HSE06 predicts that Cs8Mg4CrO4(SeO4)7·24H2O (P1) has a theoretical electronic band gap of 4.8 eV. r2SCAN gives Mg2V4O9 (C2/c) a density ρ of 4.44 g cm⁻³, a decomposition energy ΔE$_{d}$ (compound minus competing phases) of 24 meV/atom, a cohesive energy (E$_{coh}$) of 5.92 eV/atom and an electronic DOS g(E$_{F}$) of 0.24 per eV per atom. HSE06 gives Mg$_{2}$C$_{2}$AsP$_{3}$ (#5) (without spin polarization) a heat of formation of 0.2 eV/atom. r2SCAN gives FeCo$_{4}$Al (#156) a V/N of 11 Å³/atom. r2SCAN predicts that HfSn$_{9}$O$_{20}$ (#12) has a magnetic moment per atom of 0.0 μB per atom. DD-r2SCANH with spin-orbit coupling predicts that beta-GeS2 (P21/c) has a theoretical electronic band gap of 4.2 eV. As measured, GeS2 (phase not stated) has a band gap of 3.4 eV. r2SCAN predicts that the (010) face of PdGe$_{2}$ (#58) has an adsorption energy E$_{ads}$ of H at the r2SCAN level of -0.15 eV, a r2SCAN-calculated adsorption energy E$_{ads}$ for CO of -0.681 eV and a r2SCAN adsorption energy of H relative to that of CO of 0.53 eV. RPBE predicts that the (010) face of ScGa$_{2}$ (#65) (remark: on (010), next to Ga and Sc) has a dissociation barrier of adsorbed N$_{2}$ (RPBE) of 1.61 eV, a RPBE activation energy for N$_{2}$ dissociation from the gas phase of 1.34 eV, a RPBE dissociative adsorption energy of N$_{2}$ (adjacent fragments) of -0.34 eV and a DFT-RPBE transition state energy for dissociative chemisorption of N$_{2}$ of 1.336 eV. r2SCAN predicts that O at an interstitial site in Hf$_{3}$GaC (#63) has a binding energy E$_{b}$ of one inserted O atom of 4.55 eV, a V(host + one O atom) − V(host) of 6.5 Å³ and a difference in total cell magnetic moment (with minus without one interstitial O atom) of 0.00 Bohr magnetons. r2SCAN gives Ag2CdIn2S5 (C2221) a G of 15 GPa and a modulus of elasticity in tension of 42 GPa. r2SCAN gives LiSbTeO$_{6}$ (#146) (remark: no self-trapped carrier was found) an electron self-trapping energy of 0.00 eV. r2SCAN, with faces that a learned potential relaxed and DFT didn't predicts that Hf$_{3}$Fe$_{2}$Si$_{3}$ (#63) has an E$_{f}$ (5 nm NP, from slabs relaxed by MLIP, not DFT) of -0.410 eV/atom. r2SCAN+rVV10 gives the (100) face of MgPtIn (#62) a work function of 3.4 eV. r2SCAN+rVV10 predicts that Cu2HgSiSe2S2 (C2) has a bulk modulus of 77 GPa. a learned potential predicts that Hf2ZrN2 (R-3m) (pair: Hf Zr) has a lowest two-atom swap energy from a machine-learned potential (MLIP-relaxed cells, no DFT relaxation) of 0.03 eV and a MLIP energy of the most stable alternative ordering relative to the crystal (smallest cells, or any cell if clearly below the crystal, relaxed with the MLIP but not DFT) of 6 meV/atom. G0W0@r2SCAN gives M-type lutetium tantalate (#15) a theoretical smallest vertical QP gap minus fundamental QP gap (G₀W₀ without e–h interaction) of 0.14 eV. r2SCAN predicts that a neutral O vacancy defect in Fe$_{2}$TeO$_{6}$ (iron tellurate) (#136) has a change in total supercell magnetisation on introducing a vacancy of 0.00 Bohr magnetons. r2SCAN gives Ge in dilute solid solution in α-niobium subcarbide (#62) a solution energy of Ge of 1.94 eV, a solution energy of Ge at the solubility limit of 3.47 eV and a volume change per Ge solute atom of 13.4 Å³. r2SCAN gives Lu$_{2}$ZrO$_{5}$ (#2) (face: (0 1 -3)) an area fraction of {01−3} facets in the Wulff shape of 25 %. r2SCAN predicts that Gd2S3-type Sc2O3 (Pnma) has a G of 82 GPa and a modulus of elasticity in tension of 213 GPa. When Sc2O3 (Ia-3) is measured, the shear modulus is 90.52 GPa (sonic resonance) and the Young's modulus is 227.6 GPa (sonic resonance). DD-r2SCANH with spin-orbit coupling predicts that Na$_{4}$Ge$_{2}$Se$_{5}$ (#2) has a theoretical electronic band gap of 3.2 eV. G0W0@r2SCAN, before the exciton predicts that KLiS$_{2}$O$_{7}$ (#2) has a theoretical G0W0 band gap without excitonic effects of 9.81 eV. HSE06+D3 gives InSe (R3m) a heat of formation of -0.6 eV/atom. In experiments on it, the formation enthalpy is -118 kJ/mol (at 298 K). r2SCAN predicts that a neutral Ga vacancy in CaPt4Ga2 (P42/mnm) has a change in total supercell magnetisation on introducing a vacancy of 0.00 Bohr magnetons. r2SCAN gives the (10-15) face of ScMoN$_{2}$ (#194) a work function of 3.2 eV. r2SCAN+rVV10 predicts that In$_{2}$(N$_{2}$H$_{6}$)F$_{8}$·2H$_{2}$O (#2) has a depth of the in-gap state of the self-trapped hole of 5.63 eV and a stabilisation energy of the self-trapped hole relative to the delocalised hole of 2.018 eV. r2SCAN+rVV10 gives Ag(NO$_{3}$)$_{2}$ (argentic nitrate) (#15) a heat of formation of -0.2 eV/atom. r2SCAN predicts that the (001) face of Y$_{2}$In (#62) (remark: perhaps lowered by a distortion) has a surface energy γ of 1.1 J/m2. r2SCAN predicts that the (021) surface of Ti2MoGe6 (C222) has a surface energy γ of 1.4 J/m2. HSE06 gives stannite copper cadmium germanium selenide a theoretical electronic band gap of 0.9 eV. Measurements on Cu2CdGeSe4 (I-42m) find a band gap of 1.29 eV (α, stannite type). r2SCAN predicts that Ni$_{2}$V$_{4}$O$_{9}$ (#9) has a heat of formation of -2.3 eV/atom. the study of adsorption in HSE06+D4 (starting from r2SCAN's structures) gives the (11-20) face of Ca$_{13}$Au$_{7}$ (#148) a hydrogen adsorption energy E$_{ads}$ at the HSE06-D4 level of -0.536 eV.